Simulation summary

Within HSE06, ScCuOSe (P4/nmm, No. 129) is found to have a V/N of 14.9 A^3/atom.
Within PBEsol, L12 NbIr₃ is found to have a V/N of 14.6 A^3/atom. In experiments on it, the volume is 14.72 Å³/atom (diffraction).
BAl₃N₃P (Amm2, No. 38) was studied in r2SCAN, where its V/N equals 11.1 A^3/atom.
Within AM05, chalcopyrite zinc silicon phosphide (I4̄2d, No. 122) is found to have a V/N of 18.9 A^3/atom.